Computed values

With PBEsol, we obtain for CoNiCuAl3 in No. 156 (under biaxial strain of -0.8% in the (11-20) plane) an electron-phonon coupling constant λ of 0.205 and a mean free path of electrons at 300 K of 17.79 nm. With r²SCAN, we obtain for TaW in No. 67 an electron-phonon coupling constant λ of 0.405 and a mean free path of electrons at 300 K of 9.820 nm. With PBEsol, we obtain for ordered Ta0.5Nb0.5Co3 in No. 225 ((110) biaxial strain, ε∥ = +3%, ε⊥ = 0) an electron-phonon coupling constant λ of 0.212 and a mean free path of electrons at 300 K of 7.419 nm. With r²SCAN, we obtain for Zr6PtCu in Pm-3 (remark: doubtful) an electron-phonon coupling constant λ of 1.387 and a mean free path of electrons at 300 K of 1.237 nm. Calculations on Ca2GeSi in Amm2 with r²SCAN yield an electron-phonon coupling constant λ of 0.253 and a mean free path of electrons at 300 K of 9.128 nm. Calculations on MgScRh4 in No. 216 (constrained to the MgLaRh4 lattice) with r²SCAN yield an electron-phonon coupling constant λ of 0.781 and a mean free path of electrons at 300 K of 2.668 nm. With r²SCAN, we obtain for ordered TiGe0.5Si1.5 in No. 5 an electron-phonon coupling constant λ of 0.313 and a mean free path of electrons at 300 K of 11.23 nm. Calculations on TiNbTaN3 in Cm with r²SCAN yield an electron-phonon coupling constant λ of 0.423 and a mean free path of electrons at 300 K of 3.380 nm. When TiNbTaN3 (alloy, Fm-3m) is measured, the electron–phonon coupling constant is 0.61 (by McMillan's formula, McMillan formula from Tc and calorimetric Debye temperature).